Calculations on a neutral Mn vacancy in Mn6N (C2/m) (28-atom cell) with r2SCAN+rVV10 (remark: doubtful) yield a density of states within about 0.4 eV of the Fermi energy of 0.763 states/eV per atom, a DOS spin polarization near EF of 5.38 %, a total spin magnetic moment of the cell of 10.99 μB and a largest atomic spin magnetic moment of 2.739 μB.
Calculations on a neutral vacant Fe site in FeAl₂ (Fd-3m) (in the aluminum-rich limit, using a cell of 24 atoms) with PBEsol yield a formation energy E_f of 0.35 eV.
With SCAN+rVV10, we obtain for the neutral Ge self-interstitial in Ge₅C (P-3m1) (36-atom simulation cell) a calculated E_LUMO − E_HOMO of 0.000 eV.
Calculations on the (110) surface of MnFe₃PtPd (Pmm2) (film 8.5 angstroms in thickness) with HSE06 (remark: doubtful: it includes the strain energy of another functional's geometry) yield a surface energy σ of 1.59 J/m2.
Calculations on a substitutional Zr impurity at the La site in CaLa₂Ag₆ (P6/mmm) (1 of 6 replaced) with r2SCAN+SOC yield a substitutional energy of 1.37 eV.
Calculations on neutral Fe on the Ga site in FeCoNiGa (I-4m2) (32-atom supercell, elemental reference states) with r²SCAN (remark: doubtful: it includes the strain energy of another functional's geometry) yield a formation energy E_f of 0.81 eV.
Calculations on In₂Ag₁₂AlGa (I4/mmm) with TPSS yield a formation energy of -0.05 eV atom⁻¹.
Experiment gives PuBi (Fm-3m) a = 6.348 Å (X-ray diffraction). With PBEsol, we obtain for rock salt PuBi a cell parameter a of 6.304 angstrom.
Calculations on a substitutional Te impurity at the Se site in Bi₂O₂Se (I4/mmm) (12.5% Te doping) with HSE06 yield a calculated max. energy gap near EF of 0.872 eV and a calculated E_LUMO − E_HOMO of 0.872 eV.
Calculations on a neutral S vacancy in Zr5Sn3S (P63/mcm) (36-atom cell) with PBEsol (remark: doubtful: the average over energy may be far from the value at the Fermi level itself, and can even change the other way) yield a density of states within about 0.4 eV of the Fermi energy of 0.520 states/eV per atom.
When Ag2HgI4 (I-4) is measured, the band gap is 2.45 eV (nanostructure, diffuse reflectance). With LDA, we obtain for a substitutional Cd impurity at the Hg site in Ag₂HgI₄ (P-42m) (16.7% Cd doping) a calculated max. energy gap near EF of 1.008 eV and a calculated E_LUMO − E_HOMO of 1.008 eV.
With r2SCAN+rVV10, we obtain for the (100) surface of GaI2 (C2) (16.5 Å film) an electron affinity (EA) of 3.86 eV.
Calculations on a (10-10) film of MgRh₂ (approx. thickness 13 Å, Al instead of the outermost Mg) with HSE06 yield a density of states within about 0.2 eV of the Fermi energy of 0.389 states/eV per atom.
With HSE06, we obtain for neutral B on the Se site (5-fold site) in Hf₃BSe₃ (P2₁/m) (28-atom supercell, elemental reference states) (remark: doubtful: it includes the strain energy of another functional's geometry) a formation energy E_f of 4.67 eV.
Calculations on NaLiSn2Br6 (R3) with LC-ωPBE yield a calculated max. energy gap near EF of 7.319 eV and a calculated E_LUMO − E_HOMO of 7.319 eV.
Calculations on the (010) surface of InAl2As3 (Pmn21) (12.4 Å film) with r2SCAN+rVV10 yield a surface energy σ of 0.74 J/m2.
With PBEsol, we obtain for YScCu₂Ga₂ (P-3m1) an average volume per atom of 17.3 Å3/atom.
Calculations on TiAg₂Al₉ (P4/mmm) with optB88-vdW yield a density of states within about 0.4 eV of the Fermi energy of 0.413 states/eV per atom.
Calculations on a substitutional Cu impurity at the Au site in LaAuSi (P6₃/mmc) (12.5% Cu doping) with r²SCAN yield a density of states within about 0.4 eV of the Fermi energy of 0.498 states/eV per atom.
Calculations on the (110) surface of Ta3As (I-4) (14.5 Å film) with r²SCAN yield a density of states within about 0.2 eV of the Fermi energy of 0.645 states/eV per atom.
Calculations on a substitutional Au impurity at the Ir site in IrPt₂Ni₉ (P4/mmm) (1 of 4 replaced) with PBEsol yield a density of states within about 0.4 eV of the Fermi energy of 1.546 states/eV per atom, a DOS spin polarization near EF of -39.06 % and a largest atomic spin magnetic moment of 0.661 μB.
With PBEsol, we obtain for a (010) film of Rb₂AgNbS₄ (approx. thickness 14 Å, Se instead of the outermost S) an electron affinity (EA) of 3.32 eV.
Calculations on a substitutional Ca impurity at the Y site in RbYO₂ (R-3m) (1 of 7 replaced) with PBEsol yield a total spin magnetic moment of the cell of 0.979 μB and a largest atomic spin magnetic moment of 0.080 μB.
Calculations on Pb2SnS3 (Imm2) with PBEsol yield an average volume per atom of 25.1 Å3/atom.
With SG4, we obtain for the (001) surface of Li2TeS3 (P21/c) (7.7 Å film) an ionization potential of 5.44 eV.
Calculations on Ga substituting for Ni in MnPdNiAu (I-4m2) (1 in 8) with PBEsol (remark: doubtful: a reported test of magnetic order or of stability may not show what is said of it) yield a total spin magnetic moment of the cell of 0.070 μB.
With PET-MAD-S 1.6 (machine-learned potential), we obtain for Hf₃ZrPt₄Al₂Bi₂ (C2) a formation energy of -0.94 eV atom⁻¹.
Calculations on the (10-10) surface of Mg₆MnGa₂ (P-62m) (film 13.9 angstroms in thickness) with HSE06 (remark: not the ground state) yield a vacuum work function of 3.83 eV.
With mBEEF, we obtain for YFe₂O₄ (C2/m) a calculated max. energy gap near EF of 0.885 eV and a calculated E_LUMO − E_HOMO of 0.404 eV.
With HSE06, we obtain for a neutral Pd vacancy (site 2 of 3) in Sr2CaPd4In3 (P-4m2) (30-atom cell, from the pure elements) (remark: doubtful: it includes the strain energy of another functional's geometry) a formation energy E_f of 1.16 eV.
With TM, we obtain for MgCN₂ (R-3m) a calculated max. energy gap near EF of 3.857 eV and a calculated E_LUMO − E_HOMO of 3.857 eV.
With r²SCAN, we obtain for the (11-20) surface of CuCoS2 (R-3m) (14.9 Å film) an average nearest-neighbour interatomic distance of 2.158 angstrom, a slab thickness between the outermost nuclei of 13.38 angstrom and a smallest interatomic separation of 2.127 angstrom.